Simulation summary

PET-OMAD-S (machine-learned potential) run on Au4 Pt1 (space group I4/m), +0.75% biaxial strain in the (100) plane finished: lowest optical phonon at the zone centre (negative if imaginary) = 82.41 cm⁻¹
DFT-HSE06 run on Co2 La1 Si2 (space group Fmmm) finished: volume = 15.7 Å³/atom [measured: Co2 La1 Si2 (I4/mmm): volume 16.27 Å³/atom (diffraction)]
optB88-vdW run on Ag1 Pd2 Sr2 (space group Immm), +1.5% shear strain between [010] and [100] finished: density of states within about 0.2 eV of the Fermi level = 0.333 states/eV per atom
DFT (LDA) run on Ag1 C1 N1 O1 (space group Cmcm), -1% biaxial strain in the (100) plane (remark: doubtful: it relaxed to a cell whose proportions differ from the given one's by over 8%; without LO-TO splitting) finished: highest zone-center phonon = 2178 cm-1
DFT-PBEsol run on B6 Ta2 W1 (space group R-3m) finished: lowest optical phonon at the zone centre (negative if imaginary) = 77.09 cm⁻¹
MACE-MPA-0 (machine-learned potential) run on Al1 K1 O2 (space group P6_3/mmc) finished: volume = 11.5 Å³/atom [measured: Al1 K1 O2 (Pbca): volume 14.35 Å³/atom (300 K, diffraction)]
DFT-HSE06 run on C54-TiSi2, +2% biaxial strain in the (010) plane, other dimensions held finished: calculated band gap = 0.00 eV [measured: unstrained TiSi2 (face-centred orthorhombic, Fddd): band gap 0 eV (a metal, no gap)]
DFT-HSE06 run on Al1 Ga1 Sc2 (space group Fm-3m) finished: bulk modulus = 77 GPa
TM run on Ir1 Pt1 (space group P4/nmm) finished: volume = 14.6 Å³/atom
DFT-PBEsol run on Be4 S2 Se3 Zn1 (space group Imm2) finished: shear modulus (Hill average) = 49.85 GPa, Young's modulus (Hill average) = 124.5 GPa, Poisson's ratio (Hill average) = 0.249, longitudinal speed of sound in a polycrystal = 6.112 km/s, transverse speed of sound in a polycrystal = 3.534 km/s
DFT (LDA) run on kotulskite (PdTe) (space group P6_3/mmc), +1.2% uniaxial strain along [1-100] finished: volume = 20.5 Å³/atom [measured: unstrained PdTe (P63/mmc): volume 21.17 Å³/atom (diffraction)]
DFT (LDA) run on As1 Li1 Zn1 (space group F-43m), on the lattice of LiZnP finished: shear modulus (Hill average) = 56.62 GPa, Young's modulus (Hill average) = 143.6 GPa, elastic constant C11 = 160.9 GPa, elastic constant C12 = 74.25 GPa, elastic constant C44 = 67.72 GPa
DFT-r2SCAN run on Al1 La1 Li2 O4 (space group I-42m), +0.8% biaxial strain in the (110) plane (remark: without LO-TO splitting) finished: highest zone-center phonon = 693 cm-1
DFT-r2SCAN run on Sc2 Se1 Te1 (space group R-3m) finished: formation energy = -1.57 eV/atom
PET-OMat-S (machine-learned potential) run on RbNaMg2Bi2 (space group P4mm) finished: elastic constant C44 = 6.13 GPa, Poisson's ratio (Hill average) = 0.260, longitudinal speed of sound in a polycrystal = 2.406 km/s, transverse speed of sound in a polycrystal = 1.371 km/s, elastic Debye temperature = 138.0 K
RPA@r²SCAN run on Hf2 S1 Se2 Te1 (space group P3m1) finished: formation energy = -1.41 eV/atom